Simulation summary

Formula	Symmetry	Case	Functional	Remark	Result	lab value
tungsten disulfide	P63/mmc	uniaxial [11-20] strain of +2.4%	PBE+D3(BJ)	doubtful	average electron effective mass 0.54 m₀	-
o-hafnium oxide	Pca21	(001) biaxial strain, ε = +1%	DFT-PBE	-	hole eff. mass (directional harmonic avg.) 1.905 m₀; strain energy 2.706 meV per atom; average of the two in-plane principal stresses (tension taken as positive) 4.053 GPa	-
NbMoN2	P-3m1	-	DFT-r2SCAN	doubtful: it includes the strain energy of another functional's geometry	E_f -0.81 eV atom⁻¹	-
GaAl2AsSb2	P3m1	(11-20) biaxial strain, ε = +2%	DFT-PBE	-	cell length a 4.341 Å; c lattice constant 10.71 Å; volumetric mass density 4.267 g cm⁻³; ⟨dNN⟩ 2.607 Å; shortest Ga–neighbor distance in the first coordination shell 2.666 Å; first-shell Ga bond distance (max.) 2.719 Å	-
KLa2TaO6	P21/c	-	MACE-MPA-0 (machine-learned potential)	doubtful	modulus of rigidity (Hill average) 44.67 GPa; E_Hill 116.8 GPa; ν_VRH 0.308; longitudinal wave speed cL in a polycrystal 5.202 km s⁻¹; transverse sound velocity vt of the polycrystalline aggregate 2.742 km s⁻¹; ΘD (elastic) 357.8 K	-
ZnTlAlO4	R3m	-	PW91	-	cell volume per atom 12.3 Å^3/atom	-
stannite silver zinc tin sulfide	-	(110) biaxial strain, ε = -1.5%	DFT-PBEsol	-	cell volume per atom 21.9 Å^3/atom	-
CdPbPF	P-6m2	-	PET-MAD-S 1.6 (machine-learned potential)	-	lowest zone-center optical phonon frequency (negative if imaginary) -76.32 cm^-1	-
fluorite-type CoSi2	Fm-3m	at 4.5 GPa	DFT-r2SCAN	-	density of electronic states g(E) within roughly 0.2 eV on either side of the Fermi level 0.313 states/eV per atom; average Fermi velocity 8.042 10⁵ m/s; melting point 1978 K	CoSi2 (Fm-3m) at ambient pressure: melting point = 1599 K
MgZn3O4	Cc	(001) biaxial strain, ε = -3%	rigid-ion Morse (force field)	-	strain energy 8.994 meV per atom; average of the two in-plane principal stresses (tension taken as positive) -3.943 GPa	-
La2MnFeO6	R-3	uniaxial [0001] strain of +1%	DFT-PBEsol	not the ground state	cell length a 5.506 Å; c lattice constant 13.34 Å; volumetric mass density 6.892 g cm⁻³; ⟨dNN⟩ 2.029 Å; shortest O–neighbor distance in the first coordination shell 1.930 Å; first-shell O bond distance (max.) 2.021 Å	-
PbGe4Se3Te2	R3m	-	DFT-PBEsol	-	cell volume per atom 24.7 Å^3/atom	-